compound  space group  case  theory  remark  result  experiment
GeSi6C  R3m  -  HSE06  -  density of states within about 0.4 eV of the Fermi level 0.027 states/eV per atom  -
Cs2LuAgF6  Fm-3m  (110) surface, 12.9 Å film  r2SCAN  -  surface energy 0.3 J/m2  -
(010) MgZn3SeTe3 surface  Cm  slab thickness = 6.4 Å  BEEF-vdW  -  electron affinity 3.7 eV  -
CaLaAl2Si2  P-3m1  -  r2SCAN+D3(BJ)  -  density of states within about 0.4 eV of the Fermi level 0.396 states/eV per atom  -
(001) Sr3SiO surface  Pnma  slab thickness = 14.1 Å  HSE06  -  calculated smallest direct gap 0.415 eV  Sr3SiO (Pnma): optical gap 0.84 eV (from a Tauc plot for a direct gap, at room temperature, by diffuse reflectance, on a pressed powder)
Mg3IrAu2  P4/mmm  -  optB88-vdW  -  density of states within about 0.4 eV of the Fermi level 0.306 states/eV per atom  -
(110) Sr4PbS5 surface  I4/m  slab thickness = 20.0 Å  OFR2  -  electron affinity 1.4 eV  -
Al3B5N5P3  Cm  sheet, 2 layers  r2SCAN+D3(BJ)-ATM  doubtful: the cell may not be fully relaxed  calculated band gap 0.9 eV  -
LiTiFePt  F-43m  -  LDA  -  density of states within about 0.2 eV of the Fermi level 0.994 states/eV per atom; mean Fermi velocity 2.940 10⁵ m/s; largest spin moment on one atom 0.073 μB  -
(100) CdNiF4 surface  Cmmm  slab thickness = 10.4 Å  HSE06  doubtful  calculated band gap 4.5 eV  -
Zn3In2Se6  P3m1  -  rev-vdW-DF2  -  calculated gap between filled and empty levels 0.000 eV  -
Ba2ScBiO6  R-3  point defect Cl(O), 1 of 18 replaced  rev-vdW-DF2  -  net spin moment of the cell 0.940 μB; largest spin moment on one atom 0.160 μB  -
(001) ZrTiSi surface  I4/mmm  slab thickness = 22.0 Å  LDA  -  density of states within about 0.2 eV of the Fermi level 1.103 states/eV per atom  -
ZrTi5C6  P-3m1  neutral point defect V(Ti) (site 2 of 3), 48 atoms/cell  LDA  doubtful: the cell's symmetry or starting geometry may have kept it from a lower structure  density of states within about 0.4 eV of the Fermi level 0.248 states/eV per atom  -
hexagonal perovskite BaNiO3  -  point defect Be(O), 1 of 18 replaced  HSE06  doubtful: it includes the strain energy of another functional's geometry  substitution energy -0.9 eV  -
lapieite (CuNiSbS3)  -  (010) facet, slab thickness = 3.7 Å  PBEsol  -  ionization potential 5.1 eV  -